* SnTiSc<sub>2</sub>C in P4/mmm: DFT-r2SCAN formation energy from the elements -0.80 eV atom⁻¹
* PdHgF<sub>5</sub> in C2/c: DFT-r2SCAN formation energy from the elements -1.51 eV atom⁻¹
* Sr3BiV3O12 in C2/m: DFT-r2SCAN formation energy from the elements -2.74 eV atom⁻¹
* La(CN2)Br in P21/m: DFT-r2SCAN formation energy from the elements -1.32 eV atom⁻¹
* FeClO2 in P2/c: r²SCAN+U formation energy from the elements -0.84 eV atom⁻¹
* Ga<sub>3</sub>RhNb<sub>2</sub> in P6<sub>3</sub>/mmc: DFT-r2SCAN formation energy from the elements -0.53 eV atom⁻¹
* Tl<sub>3</sub>Br<sub>5</sub>Cl in C2/m: r²SCAN+rVV10 formation energy from the elements -0.72 eV atom⁻¹
* SnNpCs<sub>2</sub>S<sub>4</sub> in P2/m: r²SCAN+rVV10 formation energy from the elements -1.43 eV atom⁻¹
* orthorhombic perovskite MgNaH<sub>3</sub>: DFT-r2SCAN formation energy from the elements -0.30 eV atom⁻¹; vs measured: formation enthalpy -145 kJ/mol, or -0.301 eV per atom (from hydrogen's equilibrium pressures)
* Mn<sub>2</sub>Ca<sub>3</sub>Li<sub>4</sub>N<sub>6</sub> in C2/m: DFT-r2SCAN formation energy from the elements -0.83 eV atom⁻¹
* BaSrMgZn in P4mm: DFT-r2SCAN formation energy from the elements -0.10 eV atom⁻¹
* NbFeNi in Imma: DFT-r2SCAN formation energy from the elements -0.09 eV atom⁻¹
* Pt<sub>7</sub>Pd<sub>2</sub>Ca<sub>2</sub>Sr in R-3m: DFT-r2SCAN formation energy from the elements -0.83 eV atom⁻¹
* C<sub>4</sub>H<sub>5</sub>BrN<sub>2</sub>S in Pca2<sub>1</sub>: r²SCAN+rVV10 formation energy from the elements -0.11 eV atom⁻¹
* Ca3MgPa2N6 in C2/m: DFT-r2SCAN formation energy from the elements -1.57 eV atom⁻¹
* Pt<sub>4</sub>PdMn<sub>3</sub> in Cmmm: DFT-r2SCAN formation energy from the elements -0.63 eV atom⁻¹
* Zn<sub>6</sub>TiZr<sub>5</sub> in Cmmm: DFT-r2SCAN formation energy from the elements -0.30 eV atom⁻¹
* HfHgLi<sub>2</sub>F<sub>8</sub> in I-4: DFT-r2SCAN formation energy from the elements -3.19 eV atom⁻¹
* Al<sub>3</sub>AuZr<sub>12</sub> in P4/mmm: DFT-r2SCAN formation energy from the elements -0.30 eV atom⁻¹
* FeCoNi3 in Cmcm: DFT-r2SCAN formation energy from the elements -0.08 eV atom⁻¹
* Sn2OClF in Cmme: DFT-r2SCAN formation energy from the elements -1.60 eV atom⁻¹
* ErGa in Cmcm: DFT-r2SCAN formation energy from the elements -0.74 eV atom⁻¹
* AgCu<sub>2</sub>Pd<sub>6</sub> in P-6m2: DFT-r2SCAN formation energy from the elements 0.00 eV atom⁻¹
* K2GeO2S in C2/m: DFT-r2SCAN formation energy from the elements -1.64 eV atom⁻¹